Calculated properties

r2SCAN+U gives tetragonal Co<sub>2</sub>TeO<sub>6</sub> (P4<sub>2</sub>/mnm, #136) a mass density of 6.57 g cm⁻³ and a formation energy ΔE<sub>cp</sub> relative to the most competing phases of 1 meV/atom.
DFT-PBEsol gives hexagonal Hf<sub>2</sub>S (hafnium sulfide) (P6<sub>3</sub>/mmc, #194) (compare: mixture) a volume calculated with the PBEsol functional of 18.85 Å^3/atom and a PBEsol formation enthalpy ΔH<sub>f</sub> at 0 K of -1.109 eV/atom.
DFT-r2SCAN gives ScZrFe4 (F-43m) a mass density of 6.76 g cm⁻³, a formation energy ΔE<sub>cp</sub> relative to the most competing phases of -11 meV/atom, an atomisation energy per atom of 4.94 eV/atom and an electronic DOS g(E<sub>F</sub>) of 0.34 per eV per atom.
DFT-r2SCAN gives monoclinic SrLaTaVO<sub>6</sub> (Pc, #7) a maximum local magnetic moment of 2.00 μB, a μ<sub>0M</sub> of 0.00 T and an energetic preference for ferromagnetism over the lowest-lying alternative ordering of -42.1 meV per magnetic atom.
DFT-HSE06 gives CsBaCl3 (P4/nmm) a theoretical direct band gap of 6.60 eV.
HSEsol predicts that hexagonal KCdAs (potassium cadmium arsenide) (P-6m2, #187) has an E<sub>f</sub> of -0.45 eV/atom.
DFT-r2SCAN predicts that Ti3CuO (Cmcm) has a mass density of 5.71 g cm⁻³, a formation energy ΔE<sub>cp</sub> relative to the most competing phases of 25 meV/atom, an atomisation energy per atom of 5.41 eV/atom and an electronic DOS g(E<sub>F</sub>) of 0.74 per eV per atom.
DFT-r2SCAN predicts that orthorhombic Nb<sub>2</sub>FeCoB<sub>2</sub> (niobium iron cobalt boride) (Pmc2<sub>1</sub>, #26) has an E<sub>f</sub> of -0.50 eV/atom.
DFT-r2SCAN predicts that monoclinic CaThTa<sub>2</sub>O<sub>8</sub> (calcium thorium tantalum oxide) (P2, #3) has a mass density of 8.12 g cm⁻³ and an atomisation energy per atom of 7.38 eV/atom.
DFT-r2SCAN gives monoclinic Na<sub>5</sub>FeO<sub>3</sub> (sodium iron oxide) (Cm, #8) an E<sub>f</sub> of -1.23 eV/atom.
DFT-r2SCAN predicts that orthorhombic BaAg<sub>2</sub>GeS<sub>4</sub> (I222, #23) has an E<sub>f</sub> of -0.93 eV/atom.
DFT-r2SCAN predicts that tetragonal K<sub>2</sub>W<sub>2</sub>O<sub>7</sub> (potassium tungsten oxide) (I4/mmm, #139) has a theoretical VBM–CBM gap of 0.86 eV.
r2SCAN+U gives triclinic V<sub>5</sub>O<sub>8</sub> (vanadium oxide) (P-1, #2) an E<sub>f</sub> of -2.50 eV/atom.
r2SCAN+rVV10 gives trigonal CuCdI<sub>3</sub> (copper cadmium iodide) (P-3m1, #164) an E<sub>f</sub> of -0.46 eV/atom.
DFT-r2SCAN gives RbLi2Ag2Br5 (C2) a V/N of 28.4 Å^3/atom.
DFT-r2SCAN gives monoclinic KLaTaMoO<sub>6</sub> (C2/c, #15) a mass density of 7.02 g cm⁻³ and an atomisation energy per atom of 6.41 eV/atom.
r2SCAN+rVV10 gives Li2Pt(OH)6 (P312) an E<sub>f</sub> of -1.19 eV/atom.
PBE0 gives tetragonal PdF<sub>2</sub> (palladium fluoride) (I4<sub>1</sub>/amd, #141) a maximum local magnetic moment of 1.44 μB, a μ<sub>0M</sub> of 0.00 T and an energetic preference for ferromagnetism over the lowest-lying alternative ordering of -90 meV per magnetic atom.
DFT-r2SCAN gives trigonal ordered Mg<sub>2.5</sub>Zn<sub>0.5</sub>As<sub>2</sub> (P3m1, #156) a high-frequency dielectric constant ε<sub>∞</sub> (r2SCAN) of 9.85.
DFT-HSE06 gives triclinic Na<sub>6</sub>Si<sub>2</sub>O<sub>6</sub>(O<sub>2</sub>) (P1, #1) a theoretical VBM–CBM gap of 4.48 eV.
r2SCAN+rVV10 gives monoclinic Hf<sub>2</sub>Br<sub>6</sub>Cl (C2/m, #12) a relative mass loss Δm/m<sub>0</sub> for the first Br removal step of 18.3 %.
rev-vdW-DF2 predicts that orthorhombic Tl<sub>2</sub>GeBr<sub>4</sub>Cl<sub>2</sub> (Imm2, #44) has a V/N of 28.6 Å^3/atom.
r2SCAN+rVV10 gives monoclinic Rb<sub>4</sub>RaPu<sub>3</sub>O<sub>12</sub> (rubidium radium plutonium oxide) (Cm, #8) a shear modulus of 20 GPa and an E of 54 GPa.
DFT-PBE predicts that monoclinic Ti-Ga-Sn compound Ti<sub>15</sub>Ga<sub>2</sub>Sn<sub>3</sub> (Cm, #8) has an E<sub>f</sub> of -0.29 eV/atom.
DFT-r2SCAN predicts that tetragonal EuCr<sub>2</sub>As<sub>2</sub> (europium chromium arsenide) (I4/mmm, #139) has a net magnetic moment μ of 0.00 μB per atom.
r2SCANh predicts that cubic Mg<sub>4</sub>Se<sub>3</sub> (magnesium selenide) (P-43m, #215) has an E<sub>f</sub> of -1.07 eV/atom.
DFT-r2SCAN predicts that orthorhombic LuO(OH) (Pmn2<sub>1</sub>, #31) has an E<sub>f</sub> of -2.81 eV/atom.
DFT-r2SCAN predicts that Li9Ge2 (C2/m) has a mass density of 2.00 g cm⁻³, a formation energy ΔE<sub>cp</sub> relative to the most competing phases of 20 meV/atom, an atomisation energy per atom of 2.28 eV/atom and an electronic DOS g(E<sub>F</sub>) of 0.11 per eV per atom.
r2SCAN+rVV10 predicts that monoclinic FeTaTe<sub>3</sub> (iron tantalum telluride) (P2<sub>1</sub>/m, #11) has a mass density of 7.69 g cm⁻³, a formation energy ΔE<sub>cp</sub> relative to the most competing phases of -9 meV/atom and an atomisation energy per atom of 4.46 eV/atom.
DFT-HSE06 predicts that tetragonal LuSeF (P4/nmm, #129) has a theoretical direct band gap of 1.96 eV.
DFT-r2SCAN predicts that LiZnSi (P-6m2) has an E<sub>f</sub> of -0.20 eV/atom.
r2SCAN+rVV10 gives rhombohedral CaIn<sub>2</sub>S<sub>4</sub> (calcium indium sulfide) (R-3m, #166) a V/N of 25.4 Å^3/atom. Experimentally, CaIn2S4 (Fd-3m) has a volume of 22.33 Å³/atom (diffraction).